Calculated properties

Task: estimate the DFT-r2SCAN result for monoclinic Zr3CN2 in C2/m (C2/m order with 50% unlike pairs).
Answer: density of states within about 0.4 eV of the Fermi level 0.282 states/eV per atom

Task: estimate the DFT-PBEsol result for TaSiC2 in P3m1 (P3m1 order with 38% unlike pairs).
Answer: density of states within about 0.4 eV of the Fermi level 0.321 states/eV per atom and energy relative to the P63mc order -36.12 meV/atom

Q: What does PBE+D3(BJ) give for hexagonal ReTaW2S8 in P-6m2 (-2% uniaxial strain along [11-20])?
A: The density of states within about 0.4 eV of the Fermi level is 0.367 states/eV per atom, the spin polarisation near the Fermi level is 12.91 %, the largest spin moment on one atom is 0.389 μB, the energy relative to the unstrained cell is 4.121 meV/atom and the uniaxial stress, positive in tension is -3.700 GPa.

Task: estimate the DFT-PBE result for orthorhombic V2MgO4 in Imma.
Answer: density of states within about 0.4 eV of the Fermi level 0.424 states/eV per atom, spin polarisation near the Fermi level 92.36 % and largest spin moment on one atom 2.024 μB
As measured, V2MgO4 (tetragonally distorted spinel, I-4m2) has an ordered moment of 0.47 μB (for V, neutron diffraction).